First-principles data

compound, space group, functional, volume per atom [Å³/atom], observed
Sr2Ir3O8, R-3m, SevenNet-0 (machine-learned potential), 14.4, -
Hf2ZrTiO8, P1, PET-OMat-S (machine-learned potential), 11.5, -
Ba2SrHf3O9, Cmmm, MACE-MPA-0 (machine-learned potential), 14.6, -
Mg2Zn2SeTe3, Pm, PET-OMAD-S (machine-learned potential), 28.9, -
MgCdHgZnS4, P3, DFT (PBEsol), 22.9, -
fluorite-type strontium dichloride, Fm-3m, DFT (PBEsol), 27.5, volume = 28.23 Å³/atom (diffraction)
SnGeO4, I4_1md, rigid-ion Morse (force field), 10.7, -
InSbSe3, R3m, PBEsol+D3(BJ), 24.1, -
ZrTiW2N2, Amm2, DFT (PBE), 13.3, -
MgScGaC2, P-4m2, PET-OMat-S (machine-learned potential), 14.8, -
fluorite-type cobalt disilicide, -, r2SCAN meta-GGA, 12.5, volume = 12.87 Å³/atom (diffraction)
Sr2ZrTiO6, Fm-3m, PBE+U, 13.5, -
HgZnTe2, P-4m2, SevenNet-l3i5 (machine-learned potential), 33.0, -
titanium(IV) oxide(B), C2/m, PET-MAD-S 1.6+D3(BJ) (machine-learned potential), 11.8, TiO2 (P42/mnm): volume = 10.41 Å³/atom (diffraction)
Ca3NSb, Pm-3m, DFT (PBEsol), 22.3, volume = 22.87 Å³/atom (diffraction)
MnMoN2, P6_3/mmc, MACE-MPA-0 (machine-learned potential), 9.4, -